First-principles data

With r2SCAN+rVV10, we obtain for CaS3V (space group Pnma) a mean atomic volume of 18.8 Å3/atom. With HSE06, we obtain for Pt2Ti2MoWS12 (space group C2) (on the lattice of Pt2Sn2MoWS12) a net spin moment of 0.11 μ_B/atom. Calculations on LiMgPtSb (space group F-43m) with HSE06 yield a νH of 0.339, a polycrystalline longitudinal elastic wave velocity vl of 4.035 km/s, an isotropic aggregate VS of 1.990 km/s and a Debye temperature from elastic wave velocities of 259.2 K. With PBEsol+SOC, we obtain for Ir4Mn (space group C2/m) (2 GPa) an electronic density of states near the Fermi level (within about 0.4 eV) of 0.958 states/eV per atom, a maximum site-projected spin moment of 2.168 Bohr magnetons and a largest magnitude of the atomic orbital moment μL of 0.092 Bohr magnetons. With PBEsol, we obtain for AlBa2NbO6 (space group Fm-3m) (+2% biaxial strain parallel to (111)) (remark: doubtful: the result may have an error that comes from the set-up or the analysis) a me* of 1.00 m₀. With PET-OMAD-S (machine-learned potential), we obtain for Li2HgBr4 (space group Ama2) a mean atomic volume of 27.8 Å3/atom. Calculations on ZrCr6Ge6 (space group P6/mmm) (-2.25% uniaxial strain along [0001], other dimensions held) with r2SCAN yield an electronic density of states near the Fermi level (within about 0.4 eV) of 0.733 states/eV per atom, a strain energy of 10.04 meV/atom and a uniaxial stress (+ tensile, − compressive) of -10.53 GPa. Calculations on Al2NdNi (space group Cmcm) (+2% axial strain along [001] at fixed cross-section) with r2SCAN (remark: doubtful: the run may have ended in a false, metastable or unconverged electronic or spin state) yield a net spin moment of 0.98 μ_B/atom. With PET-OMat-S (machine-learned potential), we obtain for As2PSc4Se (space group P4/mmm) a bulk modulus B of 88 GPa. Calculations on Cu2GeS4Sr (space group P3221) with HSE06 (remark: doubtful: it includes the strain energy of another functional's geometry) yield a formation energy from the elements of -0.93 eV atom⁻¹. Calculations on C3LuY3 (space group Cc) with RS-DDH+SOC yield a calculated lowest direct band-gap energy E_dir of 0.885 eV. Calculations on BaCaCdP2 (space group Cmc21) with PBEsol yield a mean atomic volume of 25.7 Å3/atom. With PBEsol, we obtain for Co2Pt3 (space group R-3m) (on the lattice of Ir2Pt3) a net spin moment of 0.86 μ_B/atom. With PET-OMat-S (machine-learned potential), we obtain for RuTa15 (space group Pm-3m) a formation energy from the elements of -0.07 eV atom⁻¹. With HSE06, we obtain for wurtzstannite Cu2GeHgS4 (12 GPa) a longest center-to-vertex distance in the Ge coordination polyhedron of 2.174 angstrom and a volume change of -11.76 %. With PBEsol, we obtain for As2La (space group Cmmm) a mass density of 6.788 g cm⁻³, a mean NN distance of 2.850 angstrom, a unit cell dimension a of 4.184 angstrom, a lattice parameter b of 16.11 angstrom, a c-axis length of 4.193 angstrom and an avg. 1NN shell distance (As site) of 3.199 angstrom. Experiment gives As2La (high-temperature As2La type (above 750 C), C2/c) a density of 6.389 g/cm³ (B2/b setting, gamma = 135.16 deg, X-ray diffraction). Calculations on AuRuSc2 (space group Fm-3m) (at the lattice parameters of Sc2RuPd) with PET-MAD-S 1.6 (machine-learned potential) yield a bulk modulus B of 158 GPa. With r2SCAN+D3(BJ), we obtain for GaInS3 (space group Cmc21) (-0.5% uniaxial strain parallel to [001]) a mean atomic volume of 22.2 Å3/atom. Calculations on CaCdHP (space group P63mc) with MACE-MPA-0 (machine-learned potential) yield a Hill-averaged shear modulus GH of 31.53 GPa, an E_Hill of 78.45 GPa, a C11 of 97.07 GPa, a C12 of 38.82 GPa, a C13 of 28.74 GPa and a C33 of 77.93 GPa. With SCAN0, we obtain for C6H9N3S2 (space group P21) a calculated bandgap energy of 3.76 eV. With PBEsol+SOC, we obtain for CaCoO8S2 (space group C2/m) (parallel spins) a net spin moment of 0.25 μ_B/atom. With r2SCAN, we obtain for monoclinic MgO4W (-1.5% uniaxial strain parallel to [010]) a mean atomic volume of 10.9 Å3/atom. Measurements on unstrained MgO4W (P2/c) find a volume of 10.98 Å³/atom (diffraction). Calculations on PbTa3 (space group I-42m) (-3% biaxial strain parallel to (110)) with r2SCAN yield a mean atomic volume of 19.6 Å3/atom. Calculations on Ni3P-type GeTa3 (-1.5% biaxial strain parallel to (001)) with r2SCAN yield a strain perpendicular to the (001) plane of 1.358 %. With GAM, we obtain for Bi4Sc5Te (space group Immm) a calculated bandgap energy of 0.00 eV. With PBEsol, we obtain for HfO6Sn2Sr (space group F-43m) (remark: without LO-TO splitting) a highest Γ-point phonon frequency of 836 cm^-1. Calculations on CuIr3Pt (space group R3m) (2.5 GPa) with r2SCAN yield an electronic density of states near the Fermi level (within about 0.2 eV) of 1.088 states/eV per atom. With RS-DDH, we obtain for ordered Ba0.25Sr0.75O2 (space group Fmmm) (-3% uniaxial strain parallel to [001]) a calculated lowest direct band-gap energy E_dir of 5.369 eV. Calculations on Ga6InN7 (space group R3m) with MACE-MPA-0 (machine-learned potential) yield a C44 of 71.73 GPa, a νH of 0.253, an empirically estimated Vickers hardness of 13.22 GPa, a polycrystalline longitudinal elastic wave velocity vl of 6.582 km/s, an isotropic aggregate VS of 3.784 km/s and a Debye temperature from elastic wave velocities of 542.8 K. With rVV10, we obtain for Mo2NbS3Se3 (space group Cm) a formation energy from the elements of -0.85 eV atom⁻¹. Calculations on Y6ScInN8 (space group P2/m) (-1% biaxial strain in the (100) plane) with HSE06 yield a calculated bandgap energy of 1.45 eV. With r2SCAN, we obtain for TaMoSi2C4 (space group P3m1) (P3m1 order with 10% unlike pairs) a formation energy from the elements of 0.03 eV atom⁻¹.